Calculated properties

compound	space group	system	theory	remark	result	expt.
BClBrI	P2₁/m	-	GW (G0W0@HSE06)	-	computed smallest direct gap 6.754 eV	-
SnPt2SSe5	P3m1	-3.6% biaxial strain in the (0001) plane	HSE06+D3	-	computed smallest direct gap 1.815 eV; energy relative to the unstrained cell 33.12 meV/atom; mean in-plane stress, positive in tension -6.648 GPa	-
chalcopyrite MgGeP₂	-	3 GPa	DD-RSH-CAM	-	computed smallest direct gap 2.000 eV	MgGeP2 (sphalerite, F-43m) at ambient pressure: band gap 2.0 eV
BiGaCl₆	R-3	-	optB88-vdW	-	computed smallest direct gap 2.677 eV	-
C10H5F5Fe	P21/m	at 1 GPa	SOGGA11-X	-	computed smallest direct gap 7.077 eV	-
Sr₃N₂	C2/m	+1.5% uniaxial strain parallel to [100]	HSE06 hybrid DFT	-	computed smallest direct gap 1.556 eV	-
CaN₆	Fddd	-1.2% (100) biaxial strain	DFT (PBEsol)	-	computed smallest direct gap 3.351 eV	-
KAgHgS2	C2/m	-	GW (G0W0@HSE06)	-	computed smallest direct gap 1.511 eV	-
Ga₆NP₄As	P3m1	5 GPa	HSE06 hybrid DFT	doubtful: the run may have ended in a false, metastable or unconverged electronic or spin state	computed smallest direct gap 0.157 eV	-
CdIn2SiO6	R3	-	GW (G0W0@r2SCAN)	-	computed smallest direct gap 2.824 eV	-
LaYScAlO₆	R3	-1.5% uniaxial strain parallel to [11-20]	r2SCAN+rVV10	-	computed smallest direct gap 4.923 eV	-
hexagonal WO₃	P6/mmm	+2.25% [1-100]/[0001] shear strain	DD-PBE0	-	computed smallest direct gap 2.284 eV	unstrained WO3 (P21/c): smallest direct gap 3.5 eV (direct optical gap, photoelectrochemical)
LaSc₃As₄Se₄	Pm	+2.25% biaxial strain in (010), no Poisson relaxation	M06	-	computed smallest direct gap 1.726 eV	-
ordered Mg₀.₅Hg₀.₅S	Cm	+2% (001) biaxial strain	DFT-LDA	-	computed smallest direct gap 0.950 eV	-
TlGaSTe	P3m1	+3% (0001) biaxial strain	DFT-LDA	doubtful: the gap is so narrow that the bands may be crossed or inverted	computed smallest direct gap 0.025 eV	-
C₂₂H₈NiO₆S₁₂	P2₁/c	3 GPa	r2SCAN+D3(BJ)	-	computed smallest direct gap 0.620 eV	-
LiOH	R3m	-	GW (G0W0@PBE)	-	computed smallest direct gap 7.822 eV	-
TiSn₂SSe₅	P3m1	-	GW (G0W0@PBE)	-	computed smallest direct gap 1.457 eV	-
Na2PtS2	Immm	-	DD-r2SCANH	-	computed smallest direct gap 2.898 eV	-
KGeP	P63mc	-	GW (G0W0@HSE06)	-	computed smallest direct gap 1.961 eV	-
Cs₄Au₂AsP	Amm2	-	DD-RSH-CAM	-	computed smallest direct gap 1.811 eV	-
Cd₃S₂Se	P-4m2	-	HSE06 hybrid DFT	-	computed smallest direct gap 1.784 eV; hole mass (harmonic mean over directions) 0.399 m_e	-
CaMgTi₄O₁₀	Amm2	-1% uniaxial strain parallel to [001]	BLYP	-	computed smallest direct gap 2.932 eV	-
ZnSnGePAs	P1	-	DFT-LDA	doubtful: the gap is so narrow that the bands may be crossed or inverted	computed smallest direct gap 0.168 eV	-
Na₆CdS₄	P6₃mc	-	HSE06 hybrid DFT	-	computed smallest direct gap 3.031 eV	band gap 2.92 eV (diffuse reflectance)
Sr9Te2SeC9	P-62m	on the lattice of Ca9Te2SeC9	DFT (PBEsol)	-	computed smallest direct gap 1.136 eV	-
Ta₂O₅	Pbam	-2% uniaxial strain parallel to [100]	HSE06@PBE	-	computed smallest direct gap 4.907 eV	unstrained Ta2O5 (Amm2): band gap 4.0 eV (powder, diffuse reflectance)
CdGeI₄	C2/m	2 GPa	r2SCANh	-	computed smallest direct gap 2.768 eV	-
HfZrS₂Se₂	Cm	-	HSE06 hybrid DFT	-	computed smallest direct gap 1.339 eV	-
TiSn3S7Se	R3m	-1% uniaxial strain along [0001]	DFT (PBEsol)	-	computed smallest direct gap 0.349 eV	-
KAg₃HfTe₄	P-43m	-	M06-SX	-	computed smallest direct gap 3.088 eV; hole mass (harmonic mean over directions) 0.506 m_e	-
Bi₂WO₆	Aea2	-4.5% (001) biaxial strain	r2SCANh	-	computed smallest direct gap 3.146 eV	-